compound, space group, method, result, lab value
Bi2Se3O10, "C2/c, No. 15", r²SCAN, bulk over shear modulus 1.59; longitudinal sound speed 3.28 km/s; transverse sound speed 1.92 km/s; mean sound speed 2.13 km/s; Debye temperature 257 K; minimum lattice thermal conductivity 0.65 W/(m K), -
SnCaN2, "Pna21, No. 33", r²SCAN, calculated least direct gap 1.80 eV; calculated band gap with spin-orbit coupling 1.80 eV, SnCaN2 (R-3m): band gap = 2.3 eV (UV-vis diffuse reflectance)